Simulation summary

crystal; symmetry; case; measured; functional; remark; result
Sn2SiGe3; No. 8; (010) surface, 4.2 Å film, hydrogen-capped; -; PBEsol+D3(BJ); -; ionization potential (IP) 4.9 eV
B2 AuMg; -; (110) surface, 13.8 Å film; -; PBE+D3(BJ); -; average DOS within approximately ±0.2 eV of the Fermi level 0.290 states/eV per atom
WC-type VN; -; (11-20) surface, 8.2 Å film; -; PBE; -; "average distance from each atom to its closest neighbor 2.001 Å; z_max − z_min of the slab's atomic positions 6.677 Å; min. internuclear distance 1.909 Å"
HgGeSb2; R3m; Si substituting for Sb (next to 3 Ge and 1 Hg), 25% Si; -; PBEsol; -; "unit-cell parameter a 4.213 Å; c-axis lattice parameter 22.49 Å; mean dopant–neighbour distance over the 4 closest atoms 2.519 Å; ΔV/V (per-atom volumes) -8.963 %"
TiS; P-6m2; -; "a = 3.287, c = 3.21 Å (powder); TiS (P63/mmc): density = 4.46 g/cm³"; LDA; -; "unit-cell parameter a 3.199 Å; c-axis lattice parameter 3.164 Å; density 4.733 g/cm³; average distance from each atom to its closest neighbor 2.432 Å; min. internuclear distance 2.432 Å"
ordered Sr0.25Ca0.75Si2; No. 21; -; -; SCAN; doubtful; average DOS within approximately ±0.4 eV of the Fermi level 0.254 states/eV per atom
ScTaB2; Pmn21; (100) surface, 4.7 Å film; -; PBE; doubtful: it includes the strain energy of another functional's geometry; surface energy γ 2.7 J m-2
WSSe; -; two-dimensional crystal; -; PBEsol; -; "unit-cell parameter a 3.208 Å; average distance from each atom to its closest neighbor 2.443 Å; geometric thickness (center to center of the outermost atoms) 3.243 Å; mean separation ⟨d⟩ between tungsten and its 6 closest neighbors 2.463 Å"
SnSi3; R3m; Ge substituting for Si (next to 3 Si and 1 Sn), 1 in 21; -; PET-OMat-S (machine-learned potential); -; energy of substitution -0.1 eV
NaGeNO; No. 29; -; -; PBEsol; -; "shear modulus (VRH average) 48.45 GPa; aggregate Young's modulus Y (VRH) 123.1 GPa"
T′-phase Nd2CuO4; -; -; -; PBE; -; calculated VBM–CBM gap 0.0 eV
SnSiO4; P21; -; -; MACE-MPA-0 (machine-learned potential); -; bulk modulus B0 32 GPa